DFT results

formula	space group	case	theory	remark	result	experimental value
Fe3Pt2Ni5	P4/mmm	-	r2SCAN	-	electronic density of states near the Fermi level (within about 0.2 eV) 0.930 states/eV per atom; spin polarization P close to the Fermi level -62.48 %; largest local spin magnetic moment μ_spin 3.000 μB	-
La4NiPdN4	Cmmm	ε_biax = +1.2% in the (001) plane	GAM	-	electronic density of states near the Fermi level (within about 0.2 eV) 0.222 states/eV per atom	-
LuFe2CoC	P4/mmm	-	r2SCAN	doubtful: two programs disagree under PBEsol	electronic density of states near the Fermi level (within about 0.2 eV) 0.811 states/eV per atom	-
Hf3Sn	Pm-3n	-	HSE06	-	electronic density of states near the Fermi level (within about 0.2 eV) 0.829 states/eV per atom	-
ZrIrNiSn	R3m	under uniaxial strain of +1.2% in the [11-20] direction	TASK	-	electronic density of states near the Fermi level (within about 0.2 eV) 0.685 states/eV per atom; average band velocity magnitude at EF 3.457 10⁵ m/s	-
Ni3Zn	I4/mmm	-	optB86b-vdW	doubtful: the average over energy may be far from the value at the Fermi level itself, and can even change the other way	electronic density of states near the Fermi level (within about 0.2 eV) 1.235 states/eV per atom	-
LaGaH6	R-3m	-	WC	-	electronic density of states near the Fermi level (within about 0.2 eV) 0.083 states/eV per atom	-
TiZnIn	P63/mmc	-	PBEsol	-	electronic density of states near the Fermi level (within about 0.2 eV) 0.538 states/eV per atom; Hill shear modulus 62.62 GPa; E_Hill 157.2 GPa; stiffness matrix element C11 191.4 GPa; stiffness matrix element C12 91.48 GPa; stiffness matrix element C13 53.68 GPa	-
V3C	Cmcm	-	BLYP	-	electronic density of states near the Fermi level (within about 0.2 eV) 0.541 states/eV per atom	-
Y4LaSb5	I4/m	-	r2SCAN	-	electronic density of states near the Fermi level (within about 0.2 eV) 0.109 states/eV per atom	-
Ir7Hg	Fm-3m	ε_biax = -1.5% in the (111) plane	MS2	-	electronic density of states near the Fermi level (within about 0.2 eV) 0.971 states/eV per atom; total energy per atom referenced to zero strain 15.14 meV per atom; direction-averaged in-plane stress σip (positive for tension) -11.41 GPa	-
Co2ZrSi2	I4/mmm	(100) biaxial strain, ε∥ = +3%, ε⊥ = 0	PBEsol	-	electronic density of states near the Fermi level (within about 0.2 eV) 0.563 states/eV per atom; total energy per atom referenced to zero strain 31.73 meV per atom; direction-averaged in-plane stress σip (positive for tension) 12.10 GPa	-
zirconium digermanide	P6222	-	MS1	-	electronic density of states near the Fermi level (within about 0.2 eV) 0.393 states/eV per atom	-
K2ZrTaC6	Fm-3m	same cell size and shape as K2ZrTaO6	PBEsol	-	electronic density of states near the Fermi level (within about 0.2 eV) 0.532 states/eV per atom	-
Sc3Pt2Ga	Immm	(010) biaxial strain, ε∥ = +1%, ε⊥ = 0	r2SCAN	-	electronic density of states near the Fermi level (within about 0.2 eV) 0.496 states/eV per atom; total energy per atom referenced to zero strain 2.720 meV per atom; direction-averaged in-plane stress σip (positive for tension) 2.473 GPa	-
Pb2TeSe6	P-31m	-	PBEsol+SOC	-	electronic density of states near the Fermi level (within about 0.2 eV) 0.576 states/eV per atom	-
sodium iron trifluoride	Cmcm	under uniaxial strain of +2% in the [010] direction	WC	-	electronic density of states near the Fermi level (within about 0.2 eV) 0.582 states/eV per atom; spin polarization P close to the Fermi level -100 %; largest local spin magnetic moment μ_spin 3.394 μB	unstrained NaFeF3 (Pnma): ordered moment 4.246 μB (for Fe, 2 K, neutron powder diffraction)
rhombohedral lanthanum iron oxide	-	uniaxial strain ∥ [11-20]: +2%, transverse dimensions constant	r2SCAN	doubtful: the cells may differ in a second way, such as a distortion that only some of them made, so their differences needn't come from the stated change	electronic density of states near the Fermi level (within about 0.2 eV) 0.122 states/eV per atom; spin polarization P close to the Fermi level -20.72 %; total energy per atom referenced to zero strain 4.058 meV per atom	-
antiperovskite Sc3InN	Pm-3m	at 4.5 GPa	r²SCAN-L	-	electronic density of states near the Fermi level (within about 0.2 eV) 0.481 states/eV per atom	-
AuSnSb	F-43m	-	optB88-vdW	doubtful	electronic density of states near the Fermi level (within about 0.2 eV) 0.373 states/eV per atom	-
GeSc2Se2Te2	R-3m	-	HSE12s	-	electronic density of states near the Fermi level (within about 0.2 eV) 0.500 states/eV per atom	-
FePd5	P4/mmm	-	PBEsol	-	electronic density of states near the Fermi level (within about 0.2 eV) 1.306 states/eV per atom; spin polarization P close to the Fermi level -17.93 %; largest local spin magnetic moment μ_spin 3.070 μB	-
Sc2PtCu2	I4/mmm	-	r2SCAN	-	electronic density of states near the Fermi level (within about 0.2 eV) 0.359 states/eV per atom	-
AgIn3N2Se2	P-4m2	-	HSE06	-	electronic density of states near the Fermi level (within about 0.2 eV) 0.104 states/eV per atom	-